DFT results

gamma-TiCu, (101) slab, film 16.6 angstroms in thickness; r2SCAN; surface energy: 2.4 J/m2
zinc-blende InSb, (110) slab, film 11.5 angstroms in thickness; PBEsol; surface energy: 0.5 J/m2
Al1 Ga2 In3 N6 [#156], neutral In-site vacancy (V_{In}) (site 1 of 3), calculated in a cell of 36 atoms; PBE; mean outward relaxation of the nearest neighbours around the defect: 0.094 Å; maximum host-atom displacement: 0.183 Å
Te2 W1, Sb on the W site (Sb_{W}) in a sheet, on 1 of 12 sublattice sites; LDA; maximum atom-resolved spin moment: 0.077 μ_B
Ag5 In3 [#164], Zn on the Ag site (Zn_{Ag}) (site 2 of 3), on 1 of 20 sublattice sites; PBE; substitution energy E_sub: -0.1 eV
Hf1 Ni3 [#194], (0001) slab, film 6.4 angstroms in thickness; PBE; ⟨dNN⟩: 2.570 Å; z_max − z_min of the slab's atomic positions: 4.214 Å; smallest interatomic separation: 2.515 Å
Sb2 Se1 Te2 [#6]; HSE06@PBE (remark: doubtful: the gap is so narrow that the bands may be crossed or inverted); calculated band-gap energy: 0.0 eV [experiment: Sb2 Se1 Te2 (alloy, R-3m): band gap = 0.38 eV (4.2 K, infrared transmission)]
In1 N5 Y4 [#71], (010) slab, film 4.8 angstroms in thickness; optB88-vdW; EA: 2.4 eV
HfSn2Se6 [C2/m]; PET-OMat-S+D3(BJ) (machine-learned potential); lowest ω_opt(Γ) (< 0 if imaginary): 33.22 cm⁻¹
Al1 Cu2 In1 O4 [#164], (10-10) slab, film 13.3 angstroms in thickness; HSE06; calculated minimum direct band gap: 2.200 eV
MoGe2 [Pnma], (100) surface, 12.6 Å film; PBE (remark: doubtful: it includes the strain energy of another functional's geometry); surface energy: 1.7 J/m2
Te [#5]; LDA; average volume per atom: 31 Å3/atom [experiment: Te (P3121): volume = 33.99 Å³/atom (diffraction)]
anatase HfO2, (001) slab, film 5.3 angstroms in thickness; SevenNet-0 (machine-learned potential); surface energy: 1.2 J/m2
Cd1 Se1 Si1 Te2 [#160], nanosheet, layer count 1; LDA; calculated band-gap energy: 0.0 eV
As1 Sn3 Te7 Zr1 [#8], close dopant pair; PBE (remark: doubtful: it includes the strain energy of another functional's geometry); pairwise interaction energy ΔE_int (positive = repulsive): -1.768 eV
3C-GaP; PBE0@PBE (remark: doubtful: the step to a band edge, which was taken from another method's bands, may not hold here); calculated band-gap energy: 3.0 eV [experiment: band gap = 2.24 eV (sphalerite, 298 K)]
HCrO2 [Pm]; PBE+U; maximum atom-resolved spin moment: 2.877 μ_B
Mg1 O8 Rh4 Zn1 [#216], neutral Mg on the Rh site (Mg_{Rh}), calculated in a cell of 28 atoms; PBEsol; mean outward relaxation of the nearest neighbours around the defect: 0.040 Å; maximum host-atom displacement: 0.074 Å
ordered Sc0.5Al0.5N [#123], (110) slab, film 8.7 angstroms in thickness; PBEsol (remark: doubtful: it includes the strain energy of another functional's geometry); surface energy: 1.2 J/m2
γ-CuTi-type ZrAg, (110) slab, film 7.3 angstroms in thickness; r2SCAN; surface energy: 1.6 J/m2
ordered Sn0.5Si0.5O2 [#20], (110) slab, film 5.1 angstroms in thickness; PBE; EA: 5.8 eV
Cd2HgSeTe2 [P3m1], (11-20) surface, 4.5 Å film; HSE06; calculated minimum direct band gap: 2.360 eV
As1 Ga6 P5 [#25], neutral As on the P site (As_{P}) (site 3 of 3), 24 atoms per supercell, pure elements as reference; PBEsol (remark: doubtful: it includes the strain energy of another functional's geometry); formation energy E_f: 0.1 eV
InMnPCl [R3m], sheet, 1 layer; rev-vdW-DF2 (remark: doubtful); E_vac − EF: 5.1 eV